| formula | space group | lab value | functional | remark | total magnetic moment per atom [μ_B/atom] |
|---|---|---|---|---|---|
| tetragonal MnGeP2 | I-42d | - | optB88-vdW | in its own antiferromagnetic order | 0.00 |
| tetragonal Rh2VSn | I4/mmm | - | optB86b-vdW | - | 0.30 |
| MnSiO3 | P21/c | - | r2SCAN0 | in its own antiferromagnetic order | 0.00 |
| orthorhombic GdPt | Pnma | saturation moment per atom = 3.35 μB (polycrystal, 4.2 K, spontaneous magnetization) | revPBE+D3 | in its own antiferromagnetic order | 0.00 |
| hexagonal La5Ge3 | P6_3/mcm | - | r2SCAN+rVV10 | - | 0.18 |
| Ru2VSi | Fm-3m | - | HSE06+D3 | in its own antiferromagnetic order | 0.00 |
| GdMnO3 | Pnma | - | r2SCANh | - | 0.60 |
| monoclinic LaVI5O16 | P2_1/c | - | LAK | - | 0.04 |
| chalcopyrite AgFeSe2 | I-42d | - | LAK | in its own antiferromagnetic order | 0.00 |
| cubic CeSn3 | Pm-3m | - | BLYP | in its own antiferromagnetic order | 0.00 |
| half-Heusler TiCoSn | - | saturation moment per atom = 0.119 μB (C1_b half-Heusler) | r²SCAN | in its own antiferromagnetic order | 0.00 |
| orthorhombic BaMnF4 | Cmc2_1 | - | SCAN | in its own antiferromagnetic order | 0.00 |
| 1T-FeI2 | - | - | GGA-PBE | in its own antiferromagnetic order | 0.00 |
| Cu2NiSn | Fm-3m | - | GGA-PBE | - | 0.00 |
| TiOBr | Pmmn | - | LDA | - | 0.00 |
| Ru2VGe | Fm-3m | - | rev-vdW-DF2 | - | 0.25 |
| α-Mn2O3 | Pbca | - | PBE+U | - | 1.60 |
| cubic LaH2 | - | - | SCAN | - | 0.00 |
| L12 CoPt3 | - | saturation moment per atom = 0.61 μB | RPBE | in its own antiferromagnetic order | 0.00 |
| cubic Eu3Fe5O12 | Ia-3d | saturation moment per atom = 0.139 μB (garnet, 0 K) | r2SCAN+D4 | - | 0.65 |
| Pb4FeSb6S14 | P21/c | - | RPBE | it relaxed far from the starting structure; in its own antiferromagnetic order | 0.00 |
| szomolnokite (FeSO4·H2O) | - | - | revPBE+D3 | D3 may have made this false; in its own antiferromagnetic order | 0.00 |
| W18O49 | P2/m | - | BEEF-vdW | - | 0.00 |
| Tb3Fe5O12 | Ia-3d | saturation moment per atom = 0.91 μB (garnet) | BEEF-vdW | 4f moments left out | 0.25 |
| Co2MnSn | Fm-3m | saturation moment per atom = 1.27 μB (saturation magnetisation) | HSE | in its own antiferromagnetic order | 0.00 |
| hexagonal FeGe | P6/mmm | FeGe (cubic B20, P213): saturation moment per atom = 0.5 μB | B3LYP | - | 1.32 |
| rhombohedral Nb3Br8 | R-3m | - | BLYP | it relaxed far from the starting structure; in its own antiferromagnetic order | 0.00 |
| rock salt EuS | Fm-3m | saturation moment per atom = 3.4 μB (extrapolated to 0 K) | r²SCAN | - | 3.48 |
| MnV2O4 | Fd-3m | saturation moment per atom = 0.3 μB (spinel) | revPBE | - | 0.14 |
| alpha-MnAs | P63/mmc | saturation moment per atom = 1.7 μB (hexagonal NiAs-type, single crystal, 0 K, magnetization) | optB88-vdW | - | 1.44 |
| tetragonal Na2Ti2As2O | I4/mmm | - | HSE06+D3 | in its own antiferromagnetic order | 0.00 |
| tetragonal La3Si2 | P4/mbm | - | optB86b-vdW | - | 0.00 |